First-principles data

Q: What does PET-MAD-S 1.6 (machine-learned potential) give for CdHgSSe [R3m, #160] (under 2 GPa pressure) (remark: without LO-TO splitting)?
A: The top zone-centre optical mode is 256 cm⁻¹.

Task: estimate the PBE result for YPtBi [F-43m, #216] (remark: without LO-TO splitting).
Answer: top zone-centre optical mode 155 cm⁻¹

Q: What does PET-OMat-S (machine-learned potential) give for TiVO4 [Pc, #7] (remark: without LO-TO splitting)?
A: The top zone-centre optical mode is 756 cm⁻¹.

Task: estimate the PBEsol result for ordered Sn0.25Si0.75C [P-43m, #215] (-0.5% [111] uniaxial strain) (remark: without LO-TO splitting).
Answer: top zone-centre optical mode 785 cm⁻¹

Task: estimate the BLYP result for NaAgBr2 [P4/mmm, #123] (remark: without LO-TO splitting).
Answer: top zone-centre optical mode 144 cm⁻¹

Q: What does PBE give for Tl2SiBrI5 [I4mm, #107] (remark: without LO-TO splitting)?
A: The top zone-centre optical mode is 312 cm⁻¹.

Task: estimate the PBE result for CaBi2O4 [Imma, #74] (remark: without LO-TO splitting).
Answer: top zone-centre optical mode 504 cm⁻¹

Task: estimate the PET-OMat-S (machine-learned potential) result for LuCoMnO4 [R3m, #160] (remark: without LO-TO splitting).
Answer: top zone-centre optical mode 664 cm⁻¹

Task: estimate the PET-MAD-S 1.6 (machine-learned potential) result for RbZn2AsS [I-4m2] (remark: without LO-TO splitting).
Answer: top zone-centre optical mode 352 cm⁻¹

Task: estimate the SevenNet-0 (machine-learned potential) result for Cu2InAlO4 [C2/m, #12] (+1% biaxial strain parallel to (001)) (remark: without LO-TO splitting).
Answer: top zone-centre optical mode 656 cm⁻¹

Q: What does r2SCAN give for MgPb2TeO6 [Fm-3m] (+1.5% biaxial strain in the (001) plane, other dimensions held) (remark: without LO-TO splitting)?
A: The top zone-centre optical mode is 745 cm⁻¹.
As measured, unstrained MgPb2TeO6 (Fm-3m) has a highest zone-centre phonon of 761 cm⁻¹ (powder, Raman).

Task: estimate the optB88-vdW result for WS3 [Pm-3m, #221] (+1.5% biaxial strain parallel to (001)) (remark: without LO-TO splitting).
Answer: top zone-centre optical mode 363 cm⁻¹

Q: What does PBE+D2 give for alpha-MgCl2 [R-3m] (-1.2% biaxial strain in the (0001) plane) (remark: without LO-TO splitting)?
A: The top zone-centre optical mode is 352 cm⁻¹.

Q: What does PBE give for ordered Ge0.25Si0.75 [R3m, #160] (+4.5% biaxial strain parallel to (0001)) (remark: without LO-TO splitting)?
A: The top zone-centre optical mode is 458 cm⁻¹.
In the lab, Ge0.25Si0.75 (diamond-type random alloy, Fd-3m) shows a highest zone-centre phonon of 502 cm⁻¹ (film, 300 K, Raman scattering).

Task: estimate the GFN1-xTB (tight binding) result for ordered Ge0.75Si0.25 [C2/m, #12] (-0.8% biaxial strain parallel to (100)) (remark: without LO-TO splitting).
Answer: top zone-centre optical mode 395 cm⁻¹

Task: estimate the PBE result for TiSiO4 [P63mc, #186] (remark: without LO-TO splitting).
Answer: top zone-centre optical mode 1108 cm⁻¹